Simulation summary

Compound & Symmetry & Functional & Formation enthalpy [eV atom⁻¹] & observed \\
\hline
K2Ti(AsO4)2 & P-3, #147 & HSE06 & -1.97 & - \\
Al4B6O15 & R3 & r2SCAN & -2.88 & - \\
LiMnVO4 & P4_122, #91 & r²SCAN+U & -2.37 & - \\
Cu3AsSe4 & Pmn21 & r²SCANh & -0.22 & Cu3AsSe4 (I-42m): formation enthalpy = -150 kJ/mol (at 298 K, by electromotive force measurements) \\
Y2S & P4/nmm, #129 & r2SCAN & -1.51 & - \\
PrRu2Al10 & Cmcm & r2SCAN & -0.56 & - \\
Ba3SeO6 & R-3, #148 & HSEsol & -2.18 & - \\
zircon LuVO4 & - & r²SCAN+D4 & -3.29 & - \\
KCOF3 & P2_1/c, #14 & HSE06+D3 & -2.13 & - \\
Mn3Ga4 & C2/m, #12 & r2SCAN & -0.15 & - \\
Ti4Fe2As3 & Amm2, #38 & r2SCAN & -0.76 & - \\
Hf4SbN3 & P6_3/mmc, #194 & r2SCAN & -1.47 & - \\